We ran PBEsol on cubic Be4TiV (F-43m) and found that its enthalpy of formation is -0.18 eV per atom.

We ran MACE-MPA-0+D3(BJ) (machine-learned potential) on delafossite LaCuO2 and found that its enthalpy of formation is -2.45 eV per atom.

When Janus PtSSe (P3m1) is calculated with PBE+D3(BJ), the enthalpy of formation is -0.41 eV per atom.

When L10 NiFe (P4/mmm) is calculated with PET-OMat-S (machine-learned potential), the enthalpy of formation is -0.06 eV per atom.

When YInSc4N6 (Cmmm) is calculated with PET-MAD-S 1.6 (machine-learned potential), the enthalpy of formation is -1.76 eV per atom.

We ran PET-OMat-S (machine-learned potential) on monoclinic Zn2Cd6S3Se5 (Cm) and found that its enthalpy of formation is -0.65 eV per atom.

We ran optB88-vdW on LaNiPt4 (Cmmm) and found that its enthalpy of formation is -0.74 eV per atom.

We ran PBE+D3(BJ) on SnSTe (Pm) and found that its enthalpy of formation is -0.27 eV per atom.

When FeSe (P4/nmm) is calculated with LDA (remark: doubtful: it includes the strain energy of another functional's geometry), the enthalpy of formation is -0.20 eV per atom. In experiments on FeSe (P4/nmm), the formation enthalpy is -69 kJ/mol (298 K).

We ran PBE on cubic manganese monogermanide (MnGe) (P213) and found that its enthalpy of formation is -0.13 eV per atom.

When Cs2SnClI5 (I4mm) is calculated with PBE, the enthalpy of formation is -1.17 eV per atom.

When A15 Ta3Au is calculated with PET-MAD-S 1.6 (machine-learned potential), the enthalpy of formation is -0.04 eV per atom.

When Ni2SiGe (Pmc21) is calculated with RPBE (remark: doubtful: it includes the strain energy of another functional's geometry), the enthalpy of formation is -0.35 eV per atom.

We ran PBEsol on HfZrCo2Ni2Si4 (C2/m) and found that its enthalpy of formation is -0.84 eV per atom.

When Suzuki-type Na6MnCl8 is calculated with r²SCAN, the enthalpy of formation is -2.01 eV per atom.

We ran PW91 on triclinic MgZnSnGeN4 (P1) (remark: doubtful: it includes the strain energy of another functional's geometry) and found that its enthalpy of formation is -0.26 eV per atom.

When InGaTe2 (P-6m2) is calculated with LDA, the enthalpy of formation is -0.28 eV per atom.

When trigonal HgZnTe2 (P3m1) is calculated with PBE+D3 (remark: doubtful: it includes the strain energy of another functional's geometry), the enthalpy of formation is -0.25 eV per atom.

We ran MACE-MPA-0 (machine-learned potential) on cubic La3Sc (Pm-3m) and found that its enthalpy of formation is 0.03 eV per atom.

When a free-standing 2D crystal of rhombohedral GeSb2S2Te2 (R3m) (1 layer thick) is calculated with optB88-vdW (remark: doubtful: it includes the strain energy of another functional's geometry), the enthalpy of formation is -0.20 eV per atom.

When WC-type niobium(III) nitride is calculated with PBEsol (remark: doubtful: it includes the strain energy of another functional's geometry), the enthalpy of formation is -1.37 eV per atom. In the lab, NbN (phase not stated) shows a formation enthalpy of -236.4 kJ/mol, or -1.225 eV/atom (298.15 K).

When monoclinic yttrium orthotantalate (YTaO4) (C2/m) is calculated with PBEsol, the enthalpy of formation is -3.29 eV per atom. Measurements on YTaO4 (M' monoclinic, P2/c) find a formation enthalpy of -2067 kJ/mol (powder, 298 K, oxide melt solution calorimetry with literature oxide enthalpies).

When orthorhombic Cd4HgTe5 (Imm2) is calculated with PBE (remark: doubtful: it includes the strain energy of another functional's geometry), the enthalpy of formation is -0.40 eV per atom.

When SnSi5Ge6 (Pm) is calculated with PET-MAD-S 1.6 (machine-learned potential), the enthalpy of formation is 0.04 eV per atom.

When monoclinic In4AlP4Sb (Cm) is calculated with PBEsol (remark: doubtful: it includes the strain energy of another functional's geometry), the enthalpy of formation is -0.20 eV per atom.

When orthorhombic BaSr2Zr2SnO9 (Cmmm) is calculated with PBEsol, the enthalpy of formation is -3.19 eV per atom.

We ran AM05 on fluorite-type PtSn2 (Fm-3m) (remark: doubtful: it includes the strain energy of another functional's geometry) and found that its enthalpy of formation is -0.47 eV per atom.

We ran LAK on monoclinic Fe3Co4Ni5 (Pm) (remark: doubtful: it includes the strain energy of another functional's geometry) and found that its enthalpy of formation is -0.03 eV per atom.

When monoclinic NaLi2N3C3O3 (Cm) is calculated with MACE-MPA-0+D3(BJ) (machine-learned potential), the enthalpy of formation is -1.12 eV per atom.

We ran PET-OMat-S (machine-learned potential) on Al5InAs6 (P31m) and found that its enthalpy of formation is -0.43 eV per atom.

We ran PBEsol on Ti2CoCuSb2 (R3m) and found that its enthalpy of formation is -0.36 eV per atom.

When monoclinic Y2ScInAl8N12 (Cm) is calculated with r²SCAN, the enthalpy of formation is -1.58 eV per atom.